Simulation summary

formula  space group  case  method  remark  result  expt.
Ni2TaSi2  I4/mmm, tetragonal  -  SevenNet-l3i5 (machine-learned potential)  without LO-TO splitting  maximum zone-center phonon frequency (no LO-TO splitting) 602 cm⁻¹  -
PdPtFe6  Fm-3m, cubic  -  EAM (force field)  -  Hill shear modulus 43.16 GPa; VRH-averaged elastic modulus E 117.7 GPa; single-crystal elastic constant C11 165.1 GPa; single-crystal elastic constant C12 133.8 GPa; single-crystal elastic constant C44 82.55 GPa; isotropic Poisson ratio (VRH) 0.364  -
CoAl3  P63/mmc  +1.5% uniaxial strain along [0001]  r2SCAN meta-GGA  -  DOS within ~0.2 eV of EF 0.184 states/eV per atom; strain energy 2.772 meV atom⁻¹; uniaxial stress (tension positive) 4.217 GPa  -
Na6AsPS8  Pm, monoclinic  +2% uniaxial strain along [001]  r2SCAN meta-GGA  -  unit-cell edge length a 6.694 Å; lattice constant b 8.422 Å; unit cell dimension c 7.469 Å; crystallographic density Dx 1.973 g/cm^3; average nearest-neighbor distance 2.326 Å; shortest bond length from P to its first coordination sphere 2.037 Å  -
Sc2SbS  R-3m, rhombohedral  -  MGGAC  -  DOS within ~0.2 eV of EF 0.438 states/eV per atom; ⟨vF⟩ 4.970 10⁵ m/s  -
wurtzite MgSe  P63mc, hexagonal  -0.75% uniaxial strain along [1-100]  GGA-PBEsol  -  average volume per atom 26.1 Å³/atom  -
PdK2Te2  Cmc21, orthorhombic  -  DFT-LDA  doubtful: it includes the strain energy of another functional's geometry  formation enthalpy -0.78 eV per atom  -
Fe3Ta  Pm-3m, cubic  -  MACE-MPA-0 (machine-learned potential)  without LO-TO splitting  maximum zone-center phonon frequency (no LO-TO splitting) 196 cm⁻¹  -
LaCaSe2  P4/mmm, tetragonal  +0.75% biaxial strain in the (001) plane  HSE06 hybrid DFT  -  average volume per atom 27.6 Å³/atom  -
Lu2S3  Pnma, orthorhombic  on the lattice of Sb2S3  HSE06+D3(BJ)  -  calculated energy band gap 2.49 eV  unstrained Lu2S3 (R-3c): band gap 3.44 eV (295 K, optical absorption edge)
CuUBa2O6  I4/mmm, tetragonal  -  r2SCAN meta-GGA  -  average volume per atom 14.9 Å³/atom  -
WHg3N4  I-42m, tetragonal  -  DFT-LDA  -  calculated energy band gap 0.00 eV  -
GaZnAgIr  F-43m, cubic  on the lattice of IrRhZnGa  GGA-PBEsol  -  compression modulus 253 GPa  -
Bi4In2CuAg  P3m1, trigonal  -  PET-OMat-S (machine-learned potential)  -  Hill shear modulus 7.06 GPa; VRH-averaged elastic modulus E 20.12 GPa; single-crystal elastic constant C11 56.64 GPa; single-crystal elastic constant C12 40.91 GPa; single-crystal elastic constant C13 38.58 GPa; single-crystal elastic constant C33 50.80 GPa  -
BiSr2SbO2Te3  Cm, monoclinic  -  HSE06 hybrid DFT  -  calculated minimum direct energy gap 1.347 eV  -
tetragonal HgO  -  -  PBEsol+D3(BJ)  -  DOS within ~0.2 eV of EF 0.378 states/eV per atom; ⟨vF⟩ 3.349 10⁵ m/s  -